DFT results

| compound | space group | system | measured | functional | cell volume per atom [Å^3/atom] |
|---|---|---|---|---|---|
| Mg<sub>3</sub>STe<sub>2</sub> | Imm2 | - | - | r²SCAN+D3(BJ)+SOC | 29.1 |
| BaTeSeS | Pmm2 | - | - | r2SCAN | 30.3 |
| NiAs-type MgTe | - | -3% (11-20) biaxial strain | unstrained MgTe (P63mc): volume 33.00 Å³/atom (diffraction) | PBEsol | 24.9 |
| PbSi<sub>4</sub>C<sub>5</sub> | P3m1 | - | - | PET-MAD-S 1.6 (machine-learned potential) | 11.9 |
| Rb<sub>2</sub>TeI<sub>6</sub> | Fm-3m | - | - | PBEsol | 42.4 |
| sodium lithium chloride NaLiCl<sub>2</sub> | Amm2 | - | - | HSE06 | 24.0 |
| hafnium ruthenium iodide HfRuI<sub>6</sub> | P-31m | -1.5% (0001) biaxial strain | - | LDA | 32.3 |
| Cu2HgBrCl2I | P1 | +0.8% biaxial strain in the (001) plane | - | HSE06 | 28.7 |
| SbS<sub>2</sub> | P2<sub>1</sub> | - | - | rVV10 | 24.7 |
| GeS<sub>2</sub>-II | - | - | volume 22.88 Å³/atom (diffraction) | PET-MAD-S 1.6+D3(BJ) (machine-learned potential) | 23.5 |
| Ca2AuBi | Fm-3m | -0.75% biaxial strain in the (001) plane | - | r2SCAN | 26.8 |
| scandium palladium oxide Sc<sub>3</sub>PdO | I4/mcm | - | - | PBEsol | 15.9 |